First-principles data

r2SCAN run on La1 Ni2 P2 [I4/mmm], +2% biaxial strain in the (001) plane finished: mean atomic volume = 15.7 Å3/atom [observed: unstrained La1 Ni2 P2 (I4/mmm): volume = 15.47 Å³/atom (diffraction)]
SevenNet-l3i5 (machine-learned potential) run on RhCu [Amm2] finished: G_VRH = 42.98 GPa, Young's modulus (Voigt–Reuss–Hill average) = 119.8 GPa, VRH Poisson's ratio = 0.394, longitudinal wave velocity of the polycrystalline aggregate = 4.821 km/s, transverse elastic wave velocity in the polycrystal = 2.020 km/s, Debye characteristic temperature from elastic data = 288.4 K
r²SCAN+rVV10 run on As4 Ga5 Sb1 [I-4] (remark: doubtful: it includes the strain energy of another functional's geometry) finished: E_form = -0.38 eV per atom
PBEsol run on Hf5Pt3 [P-4m2] (remark: without LO-TO splitting) finished: highest Γ-point phonon frequency = 232 cm⁻¹
PBEsol run on Ag2 La2 O5 [C2/m], at 2 GPa (remark: without LO-TO splitting) finished: highest Γ-point phonon frequency = 570 cm⁻¹
r2SCAN run on Cu2 La1 P2 [I4/mmm] (remark: without LO-TO splitting) finished: highest Γ-point phonon frequency = 295 cm⁻¹
r2SCAN run on chalcopyrite zinc silicon nitride finished: mass density = 4.922 g/cm^3, average nearest-neighbor distance ⟨dNN⟩ = 1.820 Å, lattice parameter along the a axis = 4.444 Å, c-axis length = 8.301 Å, mean bond length between the N site and its 4 nearest neighbours = 1.894 Å
HSE06 run on NbZn2Mg [P4/mmm] finished: density of states within about 0.2 eV of the Fermi energy = 0.364 states/eV per atom, ⟨vF⟩ = 5.449 10⁵ m/s
MS-B86bl run on HgCd2SSe2 [P3m1] finished: E_form = -0.43 eV per atom
vdW-DF3-opt1 run on Ba2 Cd1 Sr2 Zn1 [Amm2] finished: mean atomic volume = 39.0 Å3/atom
SCAN run on Na1 Pt2 Se3 [R-3m] finished: computed band gap = 0.94 eV
PBEsol run on Ca4Ir2InGaN2 [I4/mmm] finished: density of states within about 0.4 eV of the Fermi energy = 0.451 states/eV per atom, maximum zone-centre vibrational frequency of the computational cell = 884.0 cm⁻¹
MACE-MPA-0 (machine-learned potential) run on As1 Cu1 In2 Se2 [I-4m2], -3% biaxial strain in the (001) plane finished: strain-induced change in total energy = 7.740 meV atom⁻¹, average in-plane stress (tensile positive) = -1.514 GPa
r²SCAN+SOC run on Cd1 Cu2 Se1 Si1 Te3 [Cm], -2% uniaxial strain along [100] finished: strain-induced change in total energy = 2.211 meV atom⁻¹, axial stress under uniaxial loading (tensile positive) = -1.336 GPa
r2SCAN run on antifluorite dimagnesium carbide, +0.75% biaxial strain in the (110) plane finished: computed minimum direct band gap = 1.845 eV
PBEsol run on Si3GeO8 [Pmmm] (remark: without LO-TO splitting) finished: highest Γ-point phonon frequency = 912 cm⁻¹
PBEsol run on Be2 Br1 Cl5 Cs2 [Cm] finished: E_form = -1.74 eV per atom
LDA run on CuSc2AsS2 [I-4m2] finished: lowest ω_opt(Γ) (< 0 if imaginary) = 16.20 cm⁻¹
PET-MAD-S 1.6 (machine-learned potential) run on Au2 Ga3 Y1 [P6/mmm] finished: lowest ω_opt(Γ) (< 0 if imaginary) = -39.71 cm⁻¹
r2SCAN run on B1 N4 P1 Si1 [R3], +1.5% biaxial strain in the (10-10) plane finished: computed minimum direct band gap = 5.080 eV
HSE06 run on Ag2 Co1 S4 Sn1 [I-42m] (remark: not the ground state) finished: computed band gap = 1.44 eV
PBEsol run on Al3GaO4 [P1], -1.2% uniaxial strain along [001] (remark: without LO-TO splitting) finished: highest Γ-point phonon frequency = 740 cm⁻¹
SevenNet-0 (machine-learned potential) run on C3 Si2 Zr1 [Imm2], on the lattice of TiSi2C3 (remark: without LO-TO splitting) finished: highest Γ-point phonon frequency = 843 cm⁻¹
GFN1-xTB (tight binding) run on Pb1 Si6 Sn1 [P-42m] finished: elastic stiffness coefficient c44 = 33.16 GPa, VRH Poisson's ratio = 0.326, longitudinal wave velocity of the polycrystalline aggregate = 5.212 km/s, transverse elastic wave velocity in the polycrystal = 2.650 km/s, Debye characteristic temperature from elastic data = 301.7 K
PBEsol run on Cd1 Rh2 [Fd-3m] finished: mean atomic volume = 15.9 Å3/atom
HSE06 run on Nb1 Sc2 Zn1 [P4/mmm], on the lattice of Sc2ZrZn finished: density of states within about 0.2 eV of the Fermi energy = 0.639 states/eV per atom, ⟨vF⟩ = 3.864 10⁵ m/s
r²SCAN+D3(BJ) run on alpha-gallium telluride, +1.5% uniaxial strain along [010] finished: lattice parameter along the a axis = 17.46 Å, b-axis length = 4.147 Å, c-axis length = 10.54 Å, mass density = 5.341 g/cm^3, average nearest-neighbor distance ⟨dNN⟩ = 2.541 Å, min. Te–1NN distance = 2.642 Å [observed: GaTe (C2/m): a = 17.404, b = 4.077, c = 10.456 Å (on the paper's own axes); unstrained GaTe (monoclinic, C2/m): density = 5.44 g/cm³]
HSE06 run on Ca1 Ir4 Y1 [F-43m], +2% biaxial strain in the (001) plane (remark: without LO-TO splitting) finished: highest Γ-point phonon frequency = 233 cm⁻¹
MGGAC run on barium metaniobate (BaNb2O6) [C2/m] finished: electron band mass = 1.14 m0
optB88-vdW run on TiTa2Mo [Fm-3m] finished: density of states within about 0.2 eV of the Fermi energy = 1.506 states/eV per atom, ⟨vF⟩ = 4.434 10⁵ m/s
rVV10 run on rhombohedral indium monoselenide, +1.12% shear strain between [1-100] and [11-20] (remark: without LO-TO splitting) finished: highest Γ-point phonon frequency = 211 cm⁻¹ [observed: unstrained InSe (gamma (layered), R3m): highest zone-centre phonon = 227 cm⁻¹ (Raman)]
PBEsol run on Cs1 Ni1 O2 Rb1 [Cmcm] finished: mean atomic volume = 23.8 Å3/atom